crystal	symmetry	system	functional	atomic volume [Å3/atom]	lab value
AgRu	P-6m2, hexagonal	-	r2SCAN+rVV10	15.2	-
InAl2Sb3	Cm, monoclinic	-	MACE-MPA-0 (machine-learned potential)	31.8	-
K2SnCl6 (potassium chlorostannate)	Fm-3m, cubic	-	SevenNet-l3i5 (machine-learned potential)	29.8	volume = 27.45 Å³/atom (diffraction)
rock-salt indium monoarsenide	-	-	DFT-r2SCAN	23.0	InAs (F-43m): volume = 27.79 Å³/atom (diffraction)
Pb2HfTiO6	Pmm2	-	DFT (LDA)	12.9	-
alpha-NaFeO2-type potassium bismuth disulfide	-	-	PW91	27.8	volume = 27.18 Å³/atom (293 K, diffraction)
Heusler VFe2Al	-	+2% biaxial strain parallel to (110)	DFT-PBE	12.0	-
C15 ZrZn2	Fd-3m, cubic	under an applied pressure of 2.5 GPa	MACE-MPA-0 (machine-learned potential)	16.3	ZrZn2 (Fd-3m) at ambient pressure: volume = 16.86 Å³/atom (diffraction)